Calculations on fluorite-type CoSi2 [#225] with LDA yield a V/N of 12 Å3/atom. Measurements on it find a volume of 12.87 Å³/atom (diffraction).

With MACE-MPA-0 (machine-learned potential), we obtain for Sc3BiO4S2 [Amm2] a V/N of 15 Å3/atom.